DFT results

CS₁₄ (R3̄m, rhombohedral), at 6 GPa by HSE06+D3 => lattice parameter along the a axis 9.884 Å, lattice constant c 10.69 Å, crystal density 2.539 g/cm³, nearest-neighbor distance averaged over all atoms 1.925 Å, minimum first-shell distance around S 1.538 Å, longest S bond length in the first coordination shell 2.021 Å; vs measured: CS14 (R-3m) at ambient pressure: a = 10.668, c = 11.551 Å (diffraction)
ScIn₅N₆ (scandium indium nitride) (P3m1, trigonal) by r2SCANh => calculated energy band gap 1.13 eV